Calculated properties

Formula & Symmetry & Case & Theory & Remark & Result & experiment \\
\hline
Mo$_{3}$AlC$_{2}$ MAX phase & - & on the lattice of Mo3GaC2 & AM05 & - & density of states within about 0.4 eV of the Fermi level 0.707 states/eV per atom & - \\
Mn$_{4}$CoPtNi$_{4}$ & P4/m, #83 & +2% biaxial strain in the (001) plane & optB86b-vdW & not the ground state & net moment 1.64 μB/atom & - \\
CaRhCoP$_{2}$ & I-4m2, #119 & at 16 GPa & r2SCAN & - & net moment 0.17 μB/atom & - \\
Hf$_{2}$CrAg & P4/mmm, #123 & - & PBEsol & - & elastic Debye temperature 233.9 K & - \\
Au$_{2}$HgSiSSe$_{3}$ & Cm, #8 & - & r2SCAN-L & doubtful & mean electron mass 0.44 m_e & - \\
LuCrO$_{4}$ & I4$_{1}$/amd, #141 & no spin & PBEsol & - & density of states within about 0.4 eV of the Fermi level 0.762 states/eV per atom; energy relative to the ferromagnetic start 150.7 meV per Cr atom & - \\
Zn$_{2}$Hg$_{2}$SSe$_{3}$ & P3m1, #156 & +1.6% biaxial strain in the (0001) plane & LDA & - & volume 24.2 Å³/atom & - \\
WMoPt$_{2}$ & Cmmm, #65 & - & SevenNet-l3i5 (machine-learned potential) & - & bulk modulus 286 GPa & - \\
AgInSe$_{2}$ & P4$_{2}$/m, #84 & +0.5% uniaxial strain along [100] & PET-MAD-S 1.6 (machine-learned potential) & - & volume 33.5 Å³/atom & unstrained AgInSe2 (I-42d): volume 27.27 Å³/atom (diffraction) \\
CdZn$_{5}$S$_{4}$Te$_{2}$ & R3, #146 & - & r2SCAN & - & mean electron mass 0.18 m_e & - \\
Cd$_{2}$InSbO$_{6}$ & R3, #146 & - & RS-DDH & - & calculated band gap 2.58 eV & - \\
NaLaTi2O6 & R3 & - & PBEsol+U & doubtful & mean electron mass 0.97 m_e & - \\
Pb$_{2}$CdSn$_{2}$S$_{5}$ & R3m, #160 & - & HSE06 & - & calculated smallest direct gap 0.597 eV & - \\
Cs2Sr2AsSb & P4mm & - & SevenNet-0 (machine-learned potential) & doubtful: it relaxed to a cell whose proportions differ from the given one's by over 8% & shear modulus (Hill average) 8.55 GPa; Young's modulus (Hill average) 21.73 GPa; elastic constant C11 27.64 GPa; elastic constant C12 13.93 GPa; elastic constant C13 9.77 GPa; elastic constant C33 22.04 GPa & - \\
Mo$_{3}$Rh & Pm-3n, #223 & +0.75% biaxial strain in the (110) plane & MACE-MPA-0 (machine-learned potential) & - & energy relative to the unstrained cell 1.710 meV/atom; mean in-plane stress, positive in tension 2.349 GPa & - \\
Zn$_{3}$Sn$_{3}$Se$_{5}$Te & C2/m, #12 & - & PET-OMAD-S (machine-learned potential) & - & lowest optical phonon at the zone centre (negative if imaginary) -59.58 cm⁻¹ & - \\
AlN & Fm-3m, #225 & +0.75% uniaxial strain along [001] & MN12-L & - & mean electron mass 0.36 m_e & - \\
Cs2NaScCl6 double perovskite & Fm-3m & +1% biaxial strain in the (001) plane & DD-r2SCANH & - & calculated band gap 7.71 eV & - \\
Hg$_{2}$Sn$_{2}$S$_{3}$Te & P4mm, #99 & - & TPSS & - & density of states within about 0.2 eV of the Fermi level 0.324 states/eV per atom & - \\
VSi & Fm-3m, #225 & - & r2SCAN & - & energy of formation 0.03 eV/atom & - \\
InBi & P4/nmm, #129 & +0.8% biaxial strain in the (110) plane & LDA & - & volume 29.4 Å³/atom & unstrained InBi (P4/nmm): volume 29.88 Å³/atom (diffraction) \\
ZrW$_{4}$Se$_{10}$ & P-3m1, #164 & - & r2SCAN+rVV10 & - & density 8.309 g/cm³; mean distance to the nearest neighbour 2.574 Å; lattice constant a 3.442 Å; lattice constant c 31.49 Å; mean distance from the Zr site to its 6 nearest neighbours 2.636 Å & - \\
SnSiC$_{2}$ & R3m, #160 & - & vdW-DF & - & density of states within about 0.2 eV of the Fermi level 0.208 states/eV per atom & - \\
CaBeNH & P3m1 & - & RPA@r2SCAN & - & energy of formation -0.69 eV/atom & - \\